DFT (PBEsol) run on Al2B2PAs3 in No. 8 finished: longitudinal speed of sound in a polycrystal = 6.721 km/s, transverse speed of sound in a polycrystal = 3.921 km/s, elastic Debye temperature = 500.6 K
r2SCAN+D4+SOC run on BaSrAu2P2 in No. 164, on the lattice of BaSrAg2P2 finished: calculated band gap = 0.00 eV
HISS+SOC run on Zr4CN3 in No. 6 finished: volume = 13.7 Å³/atom
AM05 run on MgHgTe2 in No. 31 finished: calculated band gap = 0.39 eV
G0W0+BSE run on NaNCO in No. 63 finished: binding energy of the lowest direct exciton = 3.465 eV, refractive index at 589 nm with excitons = 1.531
PET-OMat-S (machine-learned potential) run on BeAl2SiN4 in No. 121 finished: volume = 9.6 Å³/atom
DFT (PBEsol) run on LiAg3TiSe3S in R3m finished: mean electronic relative permittivity = 6.722, long-wavelength refractive index (mean over directions) = 2.593
r2SCAN meta-GGA run on Zn3Ge in No. 221 (remark: doubtful) finished: mean Fermi velocity = 13.35 10⁵ m/s
optB86b-vdW run on B8 BeS finished: volume = 12.4 Å³/atom
r2SCAN0 run on hexagonal La2O3 in No. 164, -1.5% uniaxial strain along [1-100] finished: volume = 16.2 Å³/atom; vs experiment: unstrained La2O3 (Ia-3): volume 18.62 Å³/atom (diffraction)
MACE-MPA-0 (machine-learned potential) run on Ti5Pb in Cmmm finished: volume = 18.3 Å³/atom
PET-OMAD-S (machine-learned potential) run on InAlS2 in No. 15 finished: energy of formation = -0.80 eV/atom
PET-OMAD-S+D3(BJ) (machine-learned potential) run on K4Cu4SeS3 in No. 44 finished: volume = 20.3 Å³/atom
r2SCAN+SOC run on CuPb2As3 in No. 9, +3% biaxial strain in the (010) plane finished: calculated band gap = 0.00 eV
r2SCAN+D3(BJ) run on Ba3MoO6 in No. 12 finished: volume = 16.7 Å³/atom
r2SCAN meta-GGA run on MgPb2HgTe4 in Pm finished: volume = 36.5 Å³/atom
DFT-LDA run on Ni2GaSb in No. 187, on the lattice of Ni2SnSb finished: density of states within about 0.2 eV of the Fermi level = 0.562 states/eV per atom, mean Fermi velocity = 6.157 10⁵ m/s
DFT-LDA run on GaAl3Sb3As in No. 6 (remark: without LO-TO splitting) finished: top optical phonon = 352 cm-1
r2SCAN meta-GGA run on CuMoO4-III in No. 2, -4.5% biaxial strain in the (010) plane (remark: not the ground state; without LO-TO splitting) finished: top optical phonon = 893 cm-1
LDA+SOC run on SnGe4Si in No. 44, at 4.5 GPa finished: volume = 22.6 Å³/atom
vdW-DF3-opt1 run on zinc-blende ZnS in F-43m, -1% uniaxial strain along [001] finished: volume = 19.3 Å³/atom; vs experiment: unstrained ZnS (F-43m): volume 19.78 Å³/atom (diffraction)
SevenNet-0 (machine-learned potential) run on Ir3Au in No. 166, +2% biaxial strain in the (0001) plane finished: energy relative to the unstrained cell = 11.40 meV/atom, mean in-plane stress, positive in tension = 5.966 GPa
r2SCAN meta-GGA run on NiCoGa2 in P4/mmm finished: energy of formation = -0.26 eV/atom
DFT (PBEsol) run on HfSiC2 in P63mc finished: hole mass (harmonic mean over directions) = 0.379 m_e, shear modulus (Hill average) = 56.36 GPa, Young's modulus (Hill average) = 152.6 GPa, elastic constant C11 = 291.2 GPa, elastic constant C12 = 101.4 GPa